DFT results

RbYO$_2$ [#166] by HSE06 -> calculated bandgap 5.16 eV
Sc2O2S [P63/mmc] by r2SCAN -> calculated bandgap 2.36 eV
BaAuP [#194] by r2SCAN -> calculated bandgap 0.00 eV
MgHgGe2As4 [I-4] by r2SCAN+rVV10 -> calculated bandgap 0.38 eV
half-Heusler LiMgP [#216] by r2SCAN -> calculated bandgap 2.25 eV; vs measured: optical gap 2.43 eV (taken as a direct gap, at an unstated temperature)
Sr$_2$Sn(OH)$_8$ [#14] by HSE06 -> calculated bandgap 5.85 eV
ScMnPt6 [P4/mmm] by r2SCAN -> calculated bandgap 0.00 eV
Li$_8$TaNb$_7$O$_{24}$ [#146] by r2SCAN -> calculated bandgap 4.01 eV
LaMnSi [#129] by r2SCAN -> calculated bandgap 0.00 eV
cubic barium fluoride by HSE06 -> calculated bandgap 8.76 eV; vs measured: band gap 11.0 eV (cubic fluorite)
MgHg$_2$Cd$_2$Te$_5$ [#119] by HSE06 -> calculated bandgap 1.16 eV
VTe$_4$ [#124] by HSE06 -> calculated bandgap 0.24 eV
YAlCO [R-3m] by HSE06 -> calculated bandgap 1.26 eV
stannite Cu$_2$CdSiTe$_4$ by HSE06 -> calculated bandgap 1.28 eV
Li$_2$ZnSnTe$_4$ [#82] by r2SCAN+rVV10 -> calculated bandgap 1.35 eV
AgInSiSe$_4$ [#82] by HSE06 -> calculated bandgap 2.27 eV
spinel zinc rhodium oxide by r2SCAN+rVV10 -> calculated bandgap 1.38 eV; vs measured: band gap 2.2 eV (spinel, approximate)
Ba3Br4Cl2 [P1] by r2SCAN+rVV10 -> calculated bandgap 4.78 eV
chalcopyrite lithium indium telluride by HSE06 -> calculated bandgap 2.32 eV; vs measured: band gap 1.46 eV (chalcopyrite)
CdZr(PO$_4$)$_2$ [#12] by HSE06 -> calculated bandgap 5.55 eV
Ga$_2$Se$_3$ (digallium triselenide) [#167] by r2SCAN -> calculated bandgap 0.00 eV; vs measured: Ga2Se3 (phase not stated): band gap 1.9 eV
Ag2Al2Te3Se [C2] by HSE06 -> calculated bandgap 2.04 eV
LaAl [#63] by r2SCAN -> calculated bandgap 0.00 eV; vs measured: band gap 0 eV (a metal, no gap)
InOF (indium oxyfluoride) [#70] by HSE06 -> calculated bandgap 3.11 eV
Cs$_2$LiGaF$_6$ [#164] by HSE06 -> calculated bandgap 8.81 eV
Pr$_4$AsS$_3$ [#221] by r2SCAN+rVV10 (remark: 4f levels left out) -> calculated bandgap 0.00 eV
Pr$_2$Fe$_2$Si$_2$C [#12] by r2SCAN (remark: 4f levels left out) -> calculated bandgap 0.00 eV
PbZn2F6 [P-31m] by r2SCAN -> calculated bandgap 4.58 eV
Pt$_3$Se$_4$ [#166] by rev-vdW-DF2 -> calculated bandgap 0.00 eV
LiSi$_2$P$_3$ [#36] by LAK -> calculated bandgap 2.05 eV
TmNiAl$_2$ [#63] by r2SCAN (remark: 4f levels left out) -> calculated bandgap 0.00 eV
Cl₃RbSr [R3̄, no. 148] by HSE06 -> calculated bandgap 6.64 eV